Calculated properties

ScCrC2 (11-20) surface (P63/mmc), 6.5 Å film by GGA-PBE (remark: doubtful) → calculated band gap 0.0 eV
NiAs-type CrTe (11-20) surface, 10.1 Å film by HSE → calculated band gap 0.0 eV; vs expt.: bulk CrTe (B8_1 (NiAs type), P63/mmc): band gap 0 eV (metallic, no gap)
BiSbSeTe2 (P2/m), two-dimensional (2D) nanosheet, 2 layers by PBE+D3 → calculated band gap 0.4 eV
fcc Au (1 1 0) surface, 4.3 Å film by PBEsol+D3(BJ) → calculated band gap 0.0 eV; vs expt.: bulk Au (Fm-3m): band gap 0 eV (a metal, no gap)
ZnInAlO4 (Imma) by r2SCAN+rVV10 → calculated band gap 2.8 eV
ordered HfSnSe1.5S2.5 (Cm) by rVV10 → calculated band gap 0.0 eV
Pt3SiGe (Cmcm) by WC → calculated band gap 0.0 eV
BN (P-6m2), two-dimensional (2D) nanosheet, 3 layers by r²SCAN → calculated band gap 5.0 eV; vs expt.: BN (P-6m2): optical gap 6.15 eV (nanostructure, 1 layer, 4 K, deep-UV reflectance contrast)